| compound | symmetry | system | lab value | theory | computed band gap [eV] |
|---|---|---|---|---|---|
| Sr2PBr | R-3m | - | - | HSE06 hybrid DFT | 2.22 |
| vacancy-ordered double perovskite Rb$_2$TiBr$_6$ | - | start: r²SCAN | - | GW (G0W0 from r2SCAN) | 3.47 |
| Sr$_2$SbCl | R$\bar{3}$m | - | - | HSE06 hybrid DFT | 1.61 |
| vacancy-ordered double perovskite Cs$_2$TiCl$_6$ | - | - | Cs2TiCl6 (Fm-3m): optical gap = 2.54 eV (film, optical absorption onset) | HSE06 hybrid DFT | 3.57 |
| chalcopyrite CuGaS2 | I-42d | - | band gap = 2.43 eV (chalcopyrite, 300 K) | HSE06 hybrid DFT | 2.15 |
| Zn$_2$VN$_3$ | Cmc2$_1$ | - | Zn2VN3 (alloy, P63mc): band gap = 2.15 eV (film, optical transmittance edge) | DD-r2SCANH with spin-orbit coupling | 2.33 |
| defect stannite ZnGa$_2$Se$_4$ | - | - | band gap = 2.44 eV (defective stannite, single crystal, 0 K, temperature-dependent optical absorption) | r2SCAN meta-GGA | 1.60 |